First-principles data

rev-vdW-DF2 predicts that titanium diselenide in R-3m, no. 166 has an atomic volume of 22.0 A^3/atom. Experiment gives TiSe2 (P-3m1) a volume of 21.60 Å³/atom (diffraction).